Compound, Symmetry, System, experimental value, Method, Remark, Result
FeZn(110) slab, P4/mmm, 8.9 Å thick, -, DFT-PBEsol, -, surface energy per unit area 1.9 J/m²
Ni5Pd(10-10) slab, P-3m1, 6.6 Å thick, -, r2SCAN+rVV10, -, workfunction 4.8 eV
stishovite (O2Si), P42/mnm, -, "optical gap 8.75 eV (single crystal, 290 K, optical absorption threshold)", DFT-HSE06, -, calculated largest gap near EF 7.663 eV; calculated occupied-unoccupied gap 7.663 eV
Pb4Se3Te, C2/m, -, -, DFT-r2SCAN, doubtful: the cell and its end members may not have kept one structure, alloy formation enthalpy from the Cmcm parent compounds PbTe and PbSe 14.99 meV/atom
CMo2Si2Y, P4/mmm, "neutral Y vacancy (V_Y), supercell size: 48 atoms, reference: pure elements", -, DFT-PBEsol, -, defect formation enthalpy ΔHf 4.8 eV
MgZn3Si2O8, Imm2, "neutral Zn vacancy (4-fold site), 28-atom cell", -, TASK, -, net spin magnetisation per cell 2 μB; maximum local spin moment 0.333 μB
Ga2Pd2ScY(11-20) slab, P-3m1, 8.8 Å thick, -, DFT-r2SCAN, -, mean distance to the closest neighbouring atom 2.656 angstrom; distance between the top and bottom atomic planes of the slab 6.889 angstrom; shortest interatomic distance 2.519 angstrom
Ni3Pd(10-10) slab, R-3m, 5.2 Å thick, -, DFT-r2SCAN, -, density of states N(E) averaged over approximately EF ± 0.2 eV 0.851 states/eV per atom; spin polarisation near the Fermi level -62.54 %; maximum local spin moment 1.113 μB
CrV2MoN4, P3m1, "(11-20) surface, 6.8 Å film", -, DFT-PBEsol, -, workfunction 4.1 eV
Cl4K2RbTl, P2/m, "Br substituting for Cl (Br_Cl) (next to 3 K, 1 Rb and 2 Tl), substituted fraction x = 1/16", -, DFT (LDA), doubtful: it includes the strain energy of another functional's geometry, ΔE_sub 0.2 eV
Ba3Pt3Ga, P-1, "La substituting for Ba (next to 2 Ga and 6 Pt), 1 in 12", -, DFT-PBEsol, -, ΔE_sub -0.5 eV
Fe6ScSn6, P6/mmm, "Ga substituting for Sn (Ga_Sn) (site 3 of 3), substituted fraction x = 1/18", -, DFT-PBEsol, -, density of states N(E) averaged over approximately EF ± 0.4 eV 0.823 states/eV per atom; spin polarisation near the Fermi level -27.04 %; net spin magnetisation per cell 35.05 μB; maximum local spin moment 2.119 μB